| formula | space group | case | theory | cell volume per atom [Å^3/atom] | experimental value |
|---|---|---|---|---|---|
| PtAlGe | F-43m | - | PET-OMat-S (machine-learned potential) | 18 | - |
| Li3N | Pm-3m | +3% uniaxial strain along [001] | LDA | 15 | unstrained Li3N (P6/mmm): volume 11.36 Å³/atom (diffraction) |